First-principles data

crystal	symmetry	case	functional	remark	volume [Å^3/atom]	experiment
IrO$_4$W	Cmmm, No. 65	-	LDA	-	10.7	-
O'3-NaNiO2	C2/m	-	MACE-MPA-0 (machine-learned potential)	-	10.3	volume = 9.98 Å³/atom (diffraction)
CrNbPt$_6$	P4/mmm, No. 123	-	MACE-MPA-0 (machine-learned potential)	-	15.6	-
AlGeHSr	P3m1, No. 156	-	LDA	-	18.2	-
fcc Ru	-	-	r2SCAN	-	13.6	Ru (P63/mmc): volume = 13.55 Å³/atom (diffraction)
GaP$_3$Ta$_8$	P422, No. 89	-	SevenNet-l3i5 (machine-learned potential)	-	16.0	-
CrPt$_2$W	Cmmm, No. 65	-	rSCAN	not the ground state	15.0	-
palmierite-type Ba$_3$Nb$_2$O$_8$	R$\bar{3}$m, No. 166	(0001)-plane biaxial strain: -1%	PBEsol	-	16.7	unstrained Ba3Nb2O8 (R-3m): volume = 17.29 Å³/atom (diffraction)
CdZnTe2	P-4m2	+2% uniaxial strain along [110]	r2SCAN	-	31.9	-
V7Ag	Im-3m	-	PBEsol	-	13.4	-
BaGaO$_3$	Pm$\bar{3}$m, No. 221	-	LDA	-	12.3	-
Ba3Sc2O7	I4/mmm	-	r2SCAN	-	15.8	-
Rb2NaBi	P63/mmc	-	r2SCAN	-	43.6	-
CaCuFeGe2	I-4m2	+2.4% biaxial strain in the (001) plane	SevenNet-l3i5 (machine-learned potential)	not the ground state	17.8	-
Cu$_4$KS$_3$	P4/mmm, No. 123	(001)-plane biaxial strain: -2%	PBEsol	-	16.4	-
Mg$_2$PbSe$_2$Te	Immm, No. 71	-	r2SCAN	-	25.9	-
NO$_2$SrTa	Pmc2$_1$, No. 26	ε_[010] = +2%, uniaxial	TPSS	-	13.6	-
Li$_2$O$_3$Re	R$\bar{3}$c, No. 167	-	MACE-MPA-0 (machine-learned potential)	not the ground state	9.3	Li2O3Re (R3c): volume = 8.79 Å³/atom (diffraction)
Au$_2$NiSn$_4$	C2/m, No. 12	-	MACE-MPA-0 (machine-learned potential)	-	22.6	-
Cu$_6$LuSe$_8$	Fm$\bar{3}$m, No. 225	-	HSE06	-	26.4	-
NbNiSi	Imma, No. 74	-	r2SCAN	-	13.0	-
Al$_2$C$_3$W$_5$	R$\bar{3}$m, No. 166	external pressure of 10 GPa	r2SCAN	-	12.3	-
RbKSc2As2O	I4mm	-	BEEF-vdW	-	24.9	-
Ga2Se2Te	I41md	-1% biaxial strain in the (100) plane	MS-PBEl	-	29.7	unstrained Ga2Se2Te (I41md): volume = 28.26 Å³/atom (diffraction)
Ga$_2$STe$_2$	R$\bar{3}$m, No. 166	-	r2SCAN+rVV10	-	24.5	-
Cs$_2$F$_5$NbORb	I4mm, No. 107	(100)-plane biaxial strain: +1%	LDA	-	19.2	-
Al$_6$Co$_2$IrRh$_2$Ru	Pmm2, No. 25	-	r2SCAN	-	12.6	-
Al$_4$GaN$_8$Sc$_3$	Cm, No. 8	-	PBEsol	-	11.8	-
EuAg2Si2	I4/mmm	-	PBEsol	-	18.6	volume = 19.48 Å³/atom (diffraction)
CrRh$_2$	I4/mmm, No. 139	-	TM	-	12.9	-
BiIn$_4$S$_3$	I4/mmm, No. 139	external pressure of 6 GPa	r2SCAN	-	22.6	-
CuFSe$_2$	C222$_1$, No. 20	-	SG4	-	17.5	-